With DFT (LDA), we obtain for 4H diamond (C) (uniaxial strain ∥ [0001]: +1.6%) a theoretical minimum direct band gap of 5.011 eV. Measurements on unstrained C (diamond, Fd-3m) find a smallest direct gap of 7.3 eV (Γ25'v to Γ15c).
Calculations on Au2PdSn in Fm-3m with MACE-MPA-0 (machine-learned potential) yield an elastic constant C11 of 91.32 GPa, an elastic constant C12 of 114.7 GPa and an elastic constant C44 of 35.90 GPa.
Calculations on C2 In1 Mn6 Sn1 in P4/mmm with rSCAN yield a density of electronic states g(E) within roughly 0.2 eV on either side of the Fermi level of 0.663 states/eV per atom, a degree of spin polarisation around E_F of -40.26 % and a largest local spin magnetic moment μ_spin of 2.898 Bohr magnetons.
Calculations on ordered Ga0.25Al0.75P in Cc with DFT (r2SCAN) yield a direction-averaged hole mass m_h (harmonic mean) of 0.326 m₀.
With vdW-DF-C09, we obtain for ordered WSe0.25S1.75 in R3m ((0001) plane strained biaxially by -0.5%) a theoretical energy gap of 0.90 eV.
Calculations on ordered AlP0.5As0.5 in P-4m2 with PBEsol0 yield a theoretical energy gap of 2.56 eV.
With DFT (LDA), we obtain for Ge1 Si1 Zr1 in Fdd2 (1.5 GPa) a density of electronic states g(E) within roughly 0.2 eV on either side of the Fermi level of 0.329 states/eV per atom.
With mBJ, we obtain for Hf3SiO8 in P2/m a theoretical energy gap of 4.71 eV.
With DFT-PBE, we obtain for Cd1 Co4 O5 in Cm a net magnetization of 1.09 μ_B/atom.
Calculations on rhombohedral Sb in R-3m (uniaxial strain ∥ [11-20]: +0.5%) with DFT (r2SCAN) yield a cell volume per atom of 31.6 Å3/atom. When unstrained Sb (R-3m) is measured, the volume is 30.14 Å³/atom (diffraction).
Calculations on CsInS2 in I-42d with DFT-PBEsol yield a crystal density of 4.121 g/cc, an average nearest-neighbor distance of 2.708 angstrom, an a-axis lattice constant of 7.561 angstrom, a c lattice constant of 8.791 angstrom and a mean distance between the cesium site and the 4 closest atoms of 3.421 angstrom.
With DFT (r2SCAN), we obtain for CsCl-type RbBr (uniaxial strain ∥ [110]: +0.75%) a theoretical minimum direct band gap of 4.957 eV. In the lab, unstrained RbBr (rock salt, Fm-3m) shows a band gap of 7.2 eV (mostly low-temperature values).
With PBE+D3(BJ), we obtain for ZrSeTe in P-6m2 a density of electronic states g(E) within roughly 0.2 eV on either side of the Fermi level of 0.426 states/eV per atom.
Calculations on K2SnF6 in P-3m1 with HSE06@PBE yield a theoretical energy gap of 7.67 eV.
With DFT-PBE, we obtain for MnFe2Co in Immm a density of electronic states g(E) within roughly 0.2 eV on either side of the Fermi level of 0.971 states/eV per atom, an average Fermi velocity of 2.774 10⁵ m/s, a degree of spin polarisation around E_F of 33.45 % and a largest local spin magnetic moment μ_spin of 2.204 Bohr magnetons.
Calculations on Heusler TiRu2Al in Fm-3m with DFT-PBEsol yield a crystal density of 8.410 g/cc, an average nearest-neighbor distance of 2.609 angstrom, an a-axis lattice constant of 6.025 angstrom and a mean distance between the ruthenium site and the 8 closest atoms of 2.609 angstrom.
With DFT-PBEsol, we obtain for W3Re in P2/m an a-axis lattice constant of 2.720 angstrom, a lattice parameter b of 4.435 angstrom, a c lattice constant of 5.193 angstrom, a crystal density of 19.86 g/cc, an average nearest-neighbor distance of 2.707 angstrom and a lattice angle β of the conventional cell of 100.1 degrees.
With DFT-PBEsol, we obtain for TiTa in Pmmn a cell volume per atom of 17.3 Å3/atom.
Calculations on Ag1 As1 Cl1 Ga1 in I212121 with DFT-PBE yield a minimum optical phonon frequency ω_min at the Γ point (imaginary modes negative) of 27.57 cm⁻¹.
With DFT-PBE, we obtain for Na1 S1 Se1 Ta1 in P-6m2 a m_e* of 0.47 m₀.
With PET-MAD-S 1.6 (machine-learned potential), we obtain for NiAs-type CuSn in P63/mmc a cell volume per atom of 18.7 Å3/atom. In the lab, it shows a volume of 19.33 Å³/atom (diffraction).
Calculations on Sc2LaAlO6 in R3 with DFT-PBE (remark: without LO-TO splitting) yield a top zone-centre optical mode of 659 cm⁻¹.
With DFT-PBEsol, we obtain for rock salt InN in Fm-3m a heat of formation of 0.16 eV per atom. In experiments on InN (P63mc), the formation enthalpy is -4.8 kcal/mol (298 K).
Calculations on ordered Ge0.5Si2.5N4 in I-4 ((001) plane strained biaxially by +0.8%) with DFT-PBEsol yield a theoretical minimum direct band gap of 3.730 eV.